Calculated properties

Task: estimate the PBEsol result for strontiofluorite (SrF₂) (under biaxial strain of +1% in the (110) plane).
Answer: energy relative to the unstrained cell 0.860 meV/atom and mean in-plane stress, positive in tension 1.205 GPa

Task: estimate the PET-OMat-S (machine-learned potential) result for Ni₃Ir₃WTi (Pmm2, No. 25).
Answer: volume 13 Å³ per atom

Q: What does PBEsol give for orthorhombic tridymite (SiO2) (C2221) (remark: without LO-TO splitting)?
A: The highest zone-center phonon is 1239 cm⁻¹.
As measured, SiO2 (rutile (stishovite), P42/mnm) has a highest zone-centre phonon of 967 cm⁻¹ (Raman scattering).

Task: estimate the PBEsol result for Zn₅S₄Se (I-4m2, No. 119) (under biaxial strain of +1.2% in the (001) plane).
Answer: hole mass (harmonic mean over directions) 0.334 m_e, energy relative to the unstrained cell 1.417 meV/atom and mean in-plane stress, positive in tension 1.048 GPa